Formula & Symmetry & System & Functional & Result & experiment \\
\hline
wurtzite MgTe & - & - & revPBE+D3 & theoretical widest gap near the Fermi level 2.677 eV; theoretical gap between filled and empty levels 2.677 eV & band gap 3.49 eV (β, wurtzite, direct) \\
spinel Cr$_{2}$CoO$_{4}$ & - & neutral vacancy on the oxygen sublattice, 28-atom simulation cell & r2SCAN0 & theoretical widest gap near the Fermi level 3.274 eV; theoretical gap between filled and empty levels 3.274 eV; net spin moment of the cell 12 μB; largest spin moment on one atom 2.930 μB & undoped Cr2CoO4 (Fd-3m): band gap 2.5 eV (single crystal, 10 K, optical conductivity onset from reflectivity) \\
Al$_{2}$GaPAs$_{2}$ & No. 119 & - & PBE+D3(BJ) & theoretical widest gap near the Fermi level 1.300 eV; theoretical gap between filled and empty levels 1.300 eV & - \\
Al2CTe & R3m & Ga substituting for Al (4-fold site), 1 in 32 & r2SCAN & theoretical widest gap near the Fermi level 0.415 eV; theoretical gap between filled and empty levels 0.415 eV & - \\
CdHgZn2Te4 & I-4 & In substituting for Hg, 1 in 4 & PBEsol & theoretical widest gap near the Fermi level 0.414 eV; theoretical gap between filled and empty levels 0.000 eV & - \\
BiScSSeTe & - & neutral vacancy on the selenium sublattice (next to 2 Bi and 1 Sc) in a sheet, 20-atom simulation cell & HSE06 & theoretical widest gap near the Fermi level 0.622 eV; theoretical gap between filled and empty levels 0.622 eV & - \\
MoWS$_{3}$Se & No. 156 & neutral tungsten-on-molybdenum antisite defect, 24-atom simulation cell & rev-vdW-DF2 & theoretical widest gap near the Fermi level 0.836 eV; theoretical gap between filled and empty levels 0.836 eV & - \\
GeBi$_{3}$SbTe$_{7}$ & No. 156 & neutral tellurium self-interstitial, 36-atom simulation cell & HSEsol & theoretical widest gap near the Fermi level 0.670 eV; theoretical gap between filled and empty levels 0.670 eV & - \\